First-principles data

Pd3Ag2Sn (P2/m); PBEsol+DMFT; calculated band gap: 0.00 eV
lead selenide (PbSe) (R3m, #160); HSE06; calculated band gap: 1.96 eV [observed: PbSe (halite, Fm-3m): band gap 0.27 eV]
wurtzite-derived Zn$_{2}$PN$_{3}$; r2SCAN; calculated band gap: 3.12 eV [observed: band gap 3.7 eV (powder, diffuse reflectance)]
WMo$_{3}$N$_{4}$ (P$\bar{6}$m2, #187); LDA; calculated band gap: 0.00 eV